Simulation summary

Y₈FeSb₃Se₄ in No. 166 by r²SCAN → cell volume per atom 26.3 Å³ per atom
HfTiMoNi in F-43m by r²SCAN → cell volume per atom 15.6 Å³ per atom
L10 FeNi by r²SCAN → cell volume per atom 11.3 Å³ per atom; vs measured: volume 11.49 Å³/atom (diffraction)
indium(III) phosphide in No. 194 by r²SCAN → cell volume per atom 21.1 Å³ per atom; vs measured: InP (F-43m): volume 25.41 Å³/atom (diffraction)
RbCaCl3 in R3c by GGA-PBEsol → cell volume per atom 29.5 Å³ per atom
Nb5VMo6Si4 in C2 by r2SCAN+D3(BJ) → cell volume per atom 15.0 Å³ per atom
ScAg₃Zn₂ in No. 194 by r2SCAN+D3(BJ)-ATM → cell volume per atom 17.0 Å³ per atom
VAu in No. 11 by r2SCAN+SOC → cell volume per atom 15.4 Å³ per atom
Ta3W2Mo3 in Immm by EAM (force field) → cell volume per atom 16.5 Å³ per atom
Ti3SnC in Pm-3m by LDA → cell volume per atom 14.4 Å³ per atom
Ca₃Sb₂P in No. 173 by BEEF-vdW → cell volume per atom 30.6 Å³ per atom
Ti₃MoCo₂SiGe₂ in No. 6 by SevenNet-0 (machine-learned potential) → cell volume per atom 14.3 Å³ per atom
InGa₃BNP₄ in No. 8 by PET-MAD-S 1.6 (machine-learned potential) → cell volume per atom 17.3 Å³ per atom
Sn4SeS4 in I4/m by r²SCAN → cell volume per atom 25.3 Å³ per atom
Nb₅Ir₄Pd in No. 123 by r²SCAN → cell volume per atom 15.9 Å³ per atom
MnPdPt4 in C2/m by GGA-PBEsol (remark: not the ground state) → cell volume per atom 14.7 Å³ per atom
Zn5S4Se in I-4 by GGA-PBEsol → cell volume per atom 19.8 Å³ per atom
YMo₂W₂Cu₃O₁₂ in No. 12 by GGA-PBEsol (remark: doubtful) → cell volume per atom 10.6 Å³ per atom
β-cristobalite silicon dioxide in No. 122 by HSE → cell volume per atom 15.5 Å³ per atom; vs measured: SiO2 (P3121): volume 12.58 Å³/atom (diffraction)
ordered ZnS₀.₂₅Se₀.₅Te₀.₂₅ in No. 160 by MACE-MPA-0 (machine-learned potential) → cell volume per atom 24.3 Å³ per atom
Hf₆In₂N in No. 225 by PET-OMat-S (machine-learned potential) → cell volume per atom 19.7 Å³ per atom
Hf3RhPd2Al3 in P-62m by r2SCAN+D3(BJ)-ATM → cell volume per atom 17.0 Å³ per atom
TaRh₃Co₃Al in No. 38 by r²SCAN → cell volume per atom 12.8 Å³ per atom
LaAuGaAl₂ in No. 44 by r2SCAN+SOC → cell volume per atom 20.6 Å³ per atom
ordered AlSb₀.₇₅P₀.₂₅ in No. 215 by r²SCAN → cell volume per atom 27.0 Å³ per atom
BaMgAg in No. 62 by MACE-MPA-0 (machine-learned potential) → cell volume per atom 31.0 Å³ per atom
γ′-TiCo₃ by EAM (force field) → cell volume per atom 12.6 Å³ per atom; vs measured: volume 11.80 Å³/atom (diffraction)
Cu₂ZnGa₂Se₂S₃ in No. 8 by r²SCAN → cell volume per atom 20.0 Å³ per atom
rock-salt caesium chloride by r²SCAN → cell volume per atom 43.1 Å³ per atom; vs measured: volume 43.24 Å³/atom (diffraction)
Cs₂AgPbBrCl₅ in No. 79 by r²SCAN → cell volume per atom 31.6 Å³ per atom
MgSc₂Ir in No. 225 by MACE-MPA-0 (machine-learned potential) → cell volume per atom 18.6 Å³ per atom
Hf₂VGe₂ in No. 127 by r²SCAN → cell volume per atom 17.2 Å³ per atom